Calculated properties

Al2CoCu (P4/mmm), Mn substituting for Al, 12.5% Mn / PBEsol / density of states within about 0.4 eV of the Fermi level 0.453 states/eV per atom / spin polarisation near the Fermi level 1.82 % / net spin moment of the cell 5.338 μB / largest spin moment on one atom 3.039 μB
Nb$_3$WTa$_2$C$_3$N$_3$ (P31m, trigonal), neutral N interstitial, 36-atom cell / PBEsol / density of states within about 0.4 eV of the Fermi level 0.314 states/eV per atom
HfSrSb$_2$ (R-3m, rhombohedral), neutral vacant Sb site, 28-atom cell, from the pure elements / MACE-MPA-0 (machine-learned potential) / defect formation energy 2.6 eV
Al2NP (P3m1) / MACE-MPA-0 (machine-learned potential) / elastic constant C44 53.89 GPa / Poisson's ratio (Hill average) 0.300 / Vickers hardness (empirical estimate) 8.209 GPa / longitudinal speed of sound in a polycrystal 8.395 km/s / transverse speed of sound in a polycrystal 4.485 km/s / elastic Debye temperature 602.1 K
YKS$_2$ (R-3m, rhombohedral), (11-20)-oriented surface, 4.1 Å film / PBE / ionization energy 5.3 eV
Zn$_2$BeF$_6$ (C222, orthorhombic) / r²SCAN / mean distance from Zn to its 4 nearest neighbours 1.897 Å
Ru$_3$LaSiSb (P-6m2, hexagonal), (11-20)-oriented surface, 5.7 Å film / PBEsol / surface energy 1.6 J/m2
monoclinic NbSeSBr₂ (C2/m), two-dimensional structure, 1-layer / r²SCAN+D3(BJ) / ionization energy 5.8 eV
α′-InAg$_3$ (Pm-3m, cubic), neutral C at an interstitial site, 32-atom cell, In-rich / PBEsol / defect formation energy 3.8 eV
NbS$_2$Cl$_2$ (C2/m, monoclinic) / LDA / theoretical widest gap near the Fermi level 1.296 eV / theoretical gap between filled and empty levels 1.296 eV; vs experiment: band gap = 1.89 eV (single crystal, 298 K, indirect, optical absorption)
TaPbS2 (P63/mmc), In substituting for Pb, 1 in 8 / r²SCAN (remark: doubtful) / density of states within about 0.4 eV of the Fermi level 0.309 states/eV per atom
MgCdS2 (R3m) / HSEsol / theoretical band gap 2.8 eV
Ge$_2$ScBiSb$_2$Te$_8$ (R3m, rhombohedral) / rev-vdW-DF2 / energy of formation -0.3 eV/atom
ordered In$_{0.5}$Al$_{0.5}$N (R3m, rhombohedral), C incorporated on the N sublattice (next to 1 Al and 3 In), 1 in 14 / SevenNet-l3i5 (machine-learned potential) / substitution energy 3.1 eV
Al$_3$Ga$_2$InAs$_5$P (Cm, monoclinic) / optB88-vdW (remark: doubtful: it includes the strain energy of another functional's geometry) / energy of mixing from InGa2Al3P6 and InGa2Al3As6 in the Cm structure 2.925 meV/atom
C54 TiGe$_2$, (100)-oriented surface, 3.8 Å film / optB88-vdW / density of states within about 0.2 eV of the Fermi level 0.647 states/eV per atom
ordered AlSe$_{0.5}$S$_{0.5}$ (Pmn2$_1$, orthorhombic), (100)-oriented surface, 7.5 Å film / LDA / electron affinity 4.2 eV
WSSe (R3m, rhombohedral), two-dimensional structure, 1 layer / vdW-DF-cx (remark: doubtful) / electron affinity 3.4 eV
La3LuO6 (Cm), neutral Lu interstitial, 30-atom cell, from the pure elements / SevenNet-0 (machine-learned potential) / defect formation energy 3.6 eV
IrCuAl2 (Cmme) / PBE / density of states within about 0.4 eV of the Fermi level 0.081 states/eV per atom
NiRuGe$_2$ (Pmn2$_1$, orthorhombic), (100)-oriented surface, 7.9 Å film / PBEsol / work function 4.6 eV
Te (P3$_1$21, trigonal), (0001)-oriented surface, 6.0 Å film / HSEsol / ionization energy 6.1 eV; vs experiment: Te (P3121): ionisation energy = 4.9 eV (photoemission threshold)
CuAl3 (P4/mmm), Sn substituting for Al (next to 12 Al), 1 in 24 / LDA / density of states within about 0.4 eV of the Fermi level 0.331 states/eV per atom
ordered Ta$_{0.5}$Nb$_{0.5}$P (Pmm2, orthorhombic) / PET-OMat-S (machine-learned potential) / volume 16 Å³/atom
ZrTiO4 (P2/c), (001) surface, 12.7 Å film / PW91 / ionization energy 6.1 eV
CSi$_5$ (P-6m2, hexagonal), As incorporated on the Si sublattice (site 5 of 5), 1 in 30 / PBEsol / substitution energy 0.3 eV
ordered Si$_{0.5}$Sn$_{0.5}$ (Cm, monoclinic), (010)-oriented surface, 8.4 Å film, hydrogen-capped / PBEsol / ionization energy 4.6 eV
Ti$_2$N (I4$_1$/amd, tetragonal) / LDA / volume 12 Å³/atom; vs experiment: volume = 12.58 Å³/atom (diffraction)
TaWSe4 (P-6m2), neutral Se-on-W antisite, 24-atom cell / rev-vdW-DF2 / density of states within about 0.4 eV of the Fermi level 0.529 states/eV per atom
Ni$_3$FeB$_4$ (Amm2, orthorhombic), (010)-oriented surface, 5.7 Å film / PBEsol / density of states within about 0.2 eV of the Fermi level 0.500 states/eV per atom / spin polarisation near the Fermi level -2.46 % / largest spin moment on one atom 1.427 μB
HgSnN2 (P3m1), (11-20) surface, 7.1 Å film / PBEsol / surface energy 0.8 J/m2
SnCs$_2$Br$_2$I$_4$ (I4/mmm, tetragonal), (101)-oriented surface, 13.6 Å film / vdW-DF2 / electron affinity 5.2 eV